Calculated properties

When Au3Ag6In2 [C2/m] is calculated with r2SCAN meta-GGA, the bulk modulus is 107 GPa.

We ran PBE+U on Ag2Ni3TaO8 (silver nickel tantalum oxide) [R-3m] and found that its net moment is 0.2 μB per atom.

We ran DFT (PBEsol) on CdTiBr6 (cadmium titanium bromide) [R-3] and found that its volume is 27 Å³ per atom.

When the Tm-Mn-Sn compound TmMn2Sn2 [I4/mmm] (on the lattice of TmMn2Ge2) is calculated with SCAN+rVV10, the net moment is 1.2 μB per atom.

When POI3 [Pmn21] is calculated with HSE06+D3 (remark: doubtful: the cell may not be fully relaxed), the computed smallest direct gap is 3.283 eV.

We ran optB86b-vdW on PbMgS2 (lead magnesium sulfide) [P3m1] and found that its volume is 28 Å³ per atom.

We ran DFT (PBEsol) on Ag3InAl2Se6 [I-4] and found that its hole mass (harmonic mean over directions) is 0.250 m_e.

We ran r2SCAN+D3(BJ) on Al5InP2As4 [P3m1] (-1% biaxial strain in the (0001) plane) and found that its mean electron mass is 0.34 electron masses.

When wolframite-type TaGaO4 [P2/c] (-2% biaxial strain in the (010) plane) is calculated with HSE06 hybrid DFT, the computed band gap is 5.3 eV. Measurements on unstrained TaGaO4 (P2/c) find a band gap of 4.61 eV (powder, diffuse reflectance).

We ran HSE06 hybrid DFT on CrAuPd6 [P4/mmm] (remark: not the ground state) and found that its volume is 15 Å³ per atom.

When In2ScSiS2 [C2/c] (at 1 GPa) is calculated with r2SCAN meta-GGA, the volume is 22 Å³ per atom.

When MnBeSe2 (manganese beryllium selenide) [P-4m2] (spins up-up-down) is calculated with PBEsol+U, the largest spin moment on one atom is 4.539 μB and the energy relative to the parallel start is -42.91 meV per Mn atom.

We ran DFT (PBEsol) on PdTaF6 (palladium tantalum fluoride) [Fm-3m] (at 6 GPa) and found that its volume is 17 Å³ per atom.

When CSe2 [Pbcn] is calculated with rVV10, the volume is 29 Å³ per atom.

When MgCdZn4O6 (magnesium cadmium zinc oxide) [P3m1] is calculated with DFT (PBEsol), the energy of formation is -1.6 eV per atom.

When Mg3Al2O6 (magnesium aluminum oxide) [R3m] is calculated with LMBJ, the computed band gap is 6.0 eV.

We ran DFT (PBEsol) on WMo2 [P-1] (at 5 GPa) and found that its density of states within about 0.2 eV of the Fermi level is 0.568 states/eV per atom.

When ordered ZnS0.5Se0.25Te0.25 [Aem2] is calculated with DD-r2SCANH, the computed band gap is 2.2 eV.

When the Ti-Mo-Co compound TiMoCo6 [P4/mmm] (P4/mmm order with 33% unlike pairs) is calculated with DFT (PBEsol), the density of states within about 0.4 eV of the Fermi level is 1.068 states/eV per atom and the energy relative to the Fm-3m order is -0.168 meV/atom.

We ran PET-OMAD-S (machine-learned potential) on Cd3SeTe2 [I4/mmm] and found that its volume is 26 Å³ per atom.

When Ir3RuO8 [R-3] is calculated with MS0, the density of states within about 0.4 eV of the Fermi level is 0.603 states/eV per atom.

When AuLuSSe [C2/m] is calculated with AM05, the computed band gap is 0.9 eV.

When ordered TiIn0.8Al0.2 [P4/mmm] is calculated with DFT-LDA, the density of states within about 0.2 eV of the Fermi level is 0.919 states/eV per atom.

We ran evGW0@PBEsol on B8N2AsP3Sb2 [C2] and found that its computed smallest direct gap is 1.867 eV and its median energy of the optical transitions is 5.961 eV.